Calculations on titanium(IV) selenide in P4₂/nmc (at 2 GPa) with GFN1-xTB (tight binding) (remark: doubtful) yield a density of states within about 0.2 eV of the Fermi energy of 1.957 states/eV per atom. With DFT-PBEsol, we obtain for Al₂NiCo in P2₁ a density of states within about 0.2 eV of the Fermi energy of 0.767 states/eV per atom. Calculations on niobium monophosphide in P6₃/mmc (started as NiAs type) with DFT-PBE yield a density of states within about 0.2 eV of the Fermi energy of 0.425 states/eV per atom and a total energy with respect to the I41md structure of 54.79 meV per atom. With DFT (LDA), we obtain for WTaN₂ in P3̄m1 a density of states within about 0.2 eV of the Fermi energy of 0.405 states/eV per atom and a mean magnitude of the group velocity on the Fermi surface of 6.079 10⁵ m/s. Calculations on Ca₂P in R3̄m (-1% biaxial strain in the (0001) plane) with LAK yield a density of states within about 0.2 eV of the Fermi energy of 0.434 states/eV per atom and a mean magnitude of the group velocity on the Fermi surface of 3.930 10⁵ m/s. Calculations on an ultrathin sheet of vanadium(IV) oxide with LDA (VWN) yield a density of states within about 0.2 eV of the Fermi energy of 0.682 states/eV per atom, a spin polarization near the Fermi level of -43.23 % and a largest atomic spin magnetic moment of 0.391 Bohr magnetons. Calculations on AlGaZn in P4mm with DFT (LDA) yield a density of states within about 0.2 eV of the Fermi energy of 0.334 states/eV per atom and a mean magnitude of the group velocity on the Fermi surface of 12.44 10⁵ m/s. With rSCAN, we obtain for Ge in Ia-3 a density of states within about 0.2 eV of the Fermi energy of 0.134 states/eV per atom. Calculations on InSb in P4/nmm (on the lattice of InBi) with DFT (LDA) (remark: doubtful) yield a density of states within about 0.2 eV of the Fermi energy of 0.266 states/eV per atom and a mean magnitude of the group velocity on the Fermi surface of 6.004 10⁵ m/s. Calculations on Ga5PSb4 in R3m with rSCAN (remark: doubtful) yield a density of states within about 0.2 eV of the Fermi energy of 0.029 states/eV per atom. With DFT-PBE, we obtain for ordered Sn₀.₂₅Ge₀.₇₅ in R3m (+2% uniaxial strain along [0001], other dimensions held) a density of states within about 0.2 eV of the Fermi energy of 0.092 states/eV per atom, a strain energy of 3.502 meV per atom and an axial stress under uniaxial loading (tensile positive) of 2.043 GPa. With DFT-PBEsol, we obtain for MoTiHf₂N₄ in P4mm (at 3 GPa) a density of states within about 0.2 eV of the Fermi energy of 0.476 states/eV per atom. Calculations on HfNb2TiSi4 in Pmmm (at 10 GPa) with DFT (LDA) yield a density of states within about 0.2 eV of the Fermi energy of 0.480 states/eV per atom. Calculations on SnSi₂CGe₂ in I4̄m2 with DFT-PBEsol (remark: doubtful) yield a density of states within about 0.2 eV of the Fermi energy of 0.318 states/eV per atom. With AM05, we obtain for FeZnO₂ in P4/mmm a density of states within about 0.2 eV of the Fermi energy of 0.467 states/eV per atom, a mean magnitude of the group velocity on the Fermi surface of 3.913 10⁵ m/s, a spin polarization near the Fermi level of -55.94 % and a largest atomic spin magnetic moment of 2.561 Bohr magnetons. Calculations on MoTaSeSTe₂ in P3m1 with PBEsol+SOC yield a density of states within about 0.2 eV of the Fermi energy of 0.514 states/eV per atom. Calculations on an ultrathin sheet of ordered W₀.₅Mo₀.₅TeS (+4.8% biaxial strain in its plane) with DFT-PBE yield a density of states within about 0.2 eV of the Fermi energy of 0.321 states/eV per atom, a strain energy of 54.23 meV per atom and an average in-plane stress (tensile positive) of 4.829 N/m. With optB88-vdW, we obtain for full-Heusler AlRu₂Ta (remark: doubtful) a density of states within about 0.2 eV of the Fermi energy of 0.031 states/eV per atom. Calculations on HgCoPb₂O₄ in P4/mmm with DFT-r2SCAN yield a density of states within about 0.2 eV of the Fermi energy of 0.434 states/eV per atom, a spin polarization near the Fermi level of -67.84 % and a largest atomic spin magnetic moment of 1.474 Bohr magnetons. Calculations on tetragonal FeTe in P4/nmm with rev-vdW-DF2 yield a density of states within about 0.2 eV of the Fermi energy of 0.711 states/eV per atom, a mean magnitude of the group velocity on the Fermi surface of 2.898 10⁵ m/s, a spin polarization near the Fermi level of 14.42 %, a largest atomic spin magnetic moment of 1.972 Bohr magnetons and a total energy with respect to the P63/mmc structure of -69.23 meV per atom. Experimentally, it has an ordered moment of 2.3 μB (for Fe, approximate). Calculations on InNiSi in I4mm with rev-vdW-DF2 yield a density of states within about 0.2 eV of the Fermi energy of 0.534 states/eV per atom and a mean magnitude of the group velocity on the Fermi surface of 7.826 10⁵ m/s. With DFT-r2SCAN, we obtain for Zr2Rh4AlSb in R-3m (-2% biaxial strain in the (0001) plane) a density of states within about 0.2 eV of the Fermi energy of 0.333 states/eV per atom, a strain energy of 11.29 meV per atom and an average in-plane stress (tensile positive) of -5.566 GPa. Calculations on CrNbO4 in Cmmm (+2.25% uniaxial strain along [010]) with DFT-PBE yield a density of states within about 0.2 eV of the Fermi energy of 0.169 states/eV per atom, a spin polarization near the Fermi level of 93.06 %, a largest atomic spin magnetic moment of 2.327 Bohr magnetons, a strain energy of 5.277 meV per atom and an axial stress under uniaxial loading (tensile positive) of 6.590 GPa. Calculations on hcp Co in P63/mmc with DFT-PBE yield a density of states within about 0.2 eV of the Fermi energy of 0.883 states/eV per atom, a spin polarization near the Fermi level of -65.45 % and a largest atomic spin magnetic moment of 1.630 Bohr magnetons. In the lab, it shows an ordered moment of 1.71 μB (powder, for Co). Calculations on an ultrathin sheet of Sn₂WS₆ with DFT-PBE (remark: doubtful) yield a density of states within about 0.2 eV of the Fermi energy of 0.402 states/eV per atom. Calculations on SnAl in P3m1 with DFT (LDA) yield a density of states within about 0.2 eV of the Fermi energy of 0.473 states/eV per atom. With DFT (LDA), we obtain for PtCoSi2 in Pmc21 (-1.2% uniaxial strain along [100]) a density of states within about 0.2 eV of the Fermi energy of 0.252 states/eV per atom, a strain energy of 0.909 meV per atom and an axial stress under uniaxial loading (tensile positive) of -1.464 GPa. With DFT-PBEsol, we obtain for TiHfCuP₃ in Pmm2 a density of states within about 0.2 eV of the Fermi energy of 0.421 states/eV per atom. With DFT-PBEsol, we obtain for FeRuCTe in Pmn2₁ a density of states within about 0.2 eV of the Fermi energy of 0.737 states/eV per atom and a largest atomic spin magnetic moment of 1.243 Bohr magnetons. Calculations on AlNiZr in P6̄2m (+2% biaxial strain in the (11-20) plane) with DFT-PBE yield a density of states within about 0.2 eV of the Fermi energy of 0.571 states/eV per atom and an average in-plane stress (tensile positive) of 3.981 GPa. Calculations on ordered Hf₀.₅Zr₀.₅N in P6̄m2 with DFT-PBE yield a density of states within about 0.2 eV of the Fermi energy of 0.281 states/eV per atom and a mean magnitude of the group velocity on the Fermi surface of 5.673 10⁵ m/s. With DFT-PBEsol, we obtain for titanium monoaluminide in R3̄m a density of states within about 0.2 eV of the Fermi energy of 1.113 states/eV per atom and a mean magnitude of the group velocity on the Fermi surface of 2.778 10⁵ m/s.